Simulation summary

cinnabar-type HgTe, (10-10) surface plane, thickness t = 10.9 Å / HSE06@PBE / ionization potential (IP) 5.52 eV [measured: HgTe (F-43m): ionisation energy 5.5 eV (photoelectric threshold)]
CrOCl, sheet / DFT (PBE) / ionization potential (IP) 5.76 eV
WSTe (R3m), sheet, layer number N = 1 / optB86b-vdW (remark: doubtful) / ionization potential (IP) 5.91 eV
GeSiO4 (C2221), (110) surface, 15.0 Å film / DFT (PBE) / ionization potential (IP) 8.33 eV
rutile TiO2, (100) surface plane, thickness t = 9.2 Å / HSEsol / ionization potential (IP) 8.82 eV [measured: TiO2 (P42/mnm): ionisation energy 7.57 eV (single crystal, (001) face, UPS work function plus XPS valence-band edge)]
Ga2SeS (P3m1), sheet, layer number N = 1 / DFT (r2SCAN) (remark: doubtful) / ionization potential (IP) 6.42 eV
6R-PbI2, sheet, layer number N = 1 / DFT (LDA) / ionization potential (IP) 6.64 eV
Ga2Al3As4Sb (R3m), (11-20) surface plane, thickness t = 8.2 Å / DFT (PBEsol) / ionization potential (IP) 5.08 eV